Compound & Space group & System & Functional & Remark & Result & experimental value \\
\hline
rhombohedral MgSe$_2$Zn & R3m, no. 160 & (11-20) face, 8.3 Å thin film & PBE & - & E$_{surf}$ 0.36 J/m2 & - \\
orthorhombic B$_2$CoFe$_3$ & Fmm2, no. 42 & (110) face, 5.3 Å thin film & r²SCAN & - & calculated E$_{gap}$ 0.00 eV & - \\
Lu$_2$O$_3$ & - & (0001) thin film, roughly 12 Å in thickness, outermost O sites occupied by S & PBE & - & EA 4.90 eV & - \\
V2MnFe & P4/mmm & - & PBEsol & - & N(E) within ~0.4 eV of E$_F$ 0.922 states/eV per atom; spin polarization P close to the Fermi level 29.30 %; maximum spin magnetic moment on a single atom 0.846 Bohr magnetons & - \\
Mg8O7N & P4/mmm & far pair & SCAN & doubtful: it includes the strain energy of another functional's geometry & binding energy E$_b$ of the defect pair (negative for attraction) -0.406 eV & - \\
trigonal CrMo$_3$N$_4$ & P-3m1, no. 164 & (10-10) face, 12.3 Å thin film & LDA & doubtful: it includes the strain energy of another functional's geometry & E$_{surf}$ 2.58 J/m2 & - \\
GaS & - & Ge substituting for Ga in a sheet, 1 in 18 & PBE & - & workfunction 4.04 eV & - \\
M'-type O$_4$TaY & - & - & LDA & - & calculated E$_g$^dir 4.287 eV & O4TaY (C2/c): band gap 5.0 eV (transmittance) \\
tetragonal Al$_5$AuW$_2$ & P4/mmm, no. 123 & neutral vacancy on the Au sublattice, pure-element reservoirs, 32-atom supercell & PET-OMAD-S (machine-learned potential) & - & E$_f$ 1.15 eV & - \\
hexagonal NbSSe & P6$_3$mc, no. 186 & free-standing 2D crystal, layer count 4 & PBE+D3(BJ) & - & average nearest-neighbor distance ⟨d$_{NN}$⟩ 2.507 Å; height difference Δz between the highest and lowest atoms 21.74 Å; mean layer spacing 6.163 Å & - \\
K3NaTe2O8 & P-3m1 & - & r2SCAN+rVV10 & - & electron band mass 0.55 mₑ & - \\
monoclinic N$_4$Ti$_3$Zr & C2/m, no. 12 & (010) face, 6.1 Å thin film & PBE & doubtful: it includes the strain energy of another functional's geometry & E$_{surf}$ 2.75 J/m2 & - \\
orthorhombic Co$_3$NiSi$_8$ & Cmmm, no. 65 & neutral vacancy on the Si sublattice (next to 3 Co and 1 Ni), calculated in a cell of 24 atoms & r²SCAN & - & N(E) within ~0.4 eV of E$_F$ 0.338 states/eV per atom & - \\
ScGaN2 & R-3m & S substituting for N, 1 in 14 & MACE-MPA-0 (machine-learned potential) & - & substitution energy E$_{sub}$ 1.41 eV & - \\
monoclinic As$_3$Ga$_3$In$_2$P$_2$ & Cm, no. 8 & neutral P antisite on the Ga site (next to 1 As and 3 P), pure-element reservoirs, 30-atom supercell & PBE & doubtful: it includes the strain energy of another functional's geometry & E$_f$ 2.26 eV & - \\
CdI2-type HfSe$_2$ & - & free-standing 2D crystal, layer count 2 & LDA & - & calculated E$_{gap}$ 0.29 eV & bulk HfSe2 (P-3m1): band gap 1.1 eV \\
hexagonal NTi & P6$_3$/mmc, no. 194 & C atom occupying a N lattice site, 1 out of 18 & LDA & - & N(E) within ~0.4 eV of E$_F$ 0.358 states/eV per atom & - \\
monoclinic Al$_3$As$_6$Ga$_2$In & Pm, no. 6 & Pb atom occupying a Ga lattice site (site 1 of 2), 1 out of 4 & PBEsol & doubtful & substitution energy E$_{sub}$ 1.49 eV & - \\
orthorhombic CoFe$_2$Pt & Pmmm, no. 47 & (110) face, 6.3 Å thin film & rSCAN & - & workfunction 4.98 eV & - \\
tetragonal PtRh & P4/mmm, no. 123 & (110) face, 7.7 Å thin film & PBE & - & N(E) within ~0.2 eV of E$_F$ 1.608 states/eV per atom & - \\
BiIn3O6 & R3 & neutral In vacancy (site 3 of 3), 30-atom cell & PBEsol & - & calculated widest gap in the density of states around E$_F$ 0.986 eV; calculated electronic gap between occupied and empty levels 0.000 eV & - \\
Sc2Al3InN6 & C2/m & - & SCAN & doubtful & hole conductivity effective mass (directional harmonic mean) 0.612 mₑ & - \\
monoclinic SSe$_3$Sn$_2$ & Pc, no. 7 & - & rev-vdW-DF2 & - & atomic volume 25.5 Å³/atom & - \\
CoFe$_3$ & - & (010) thin film, approx. thickness: 8 Å, orientation: {110} (parent cubic basis), substitution: Pd for outermost Co & PBE & - & average nearest-neighbor distance ⟨d$_{NN}$⟩ 2.429 Å; height difference Δz between the highest and lowest atoms 6.252 Å; shortest interatomic distance between a substituted site and the remainder of the film 2.552 Å & - \\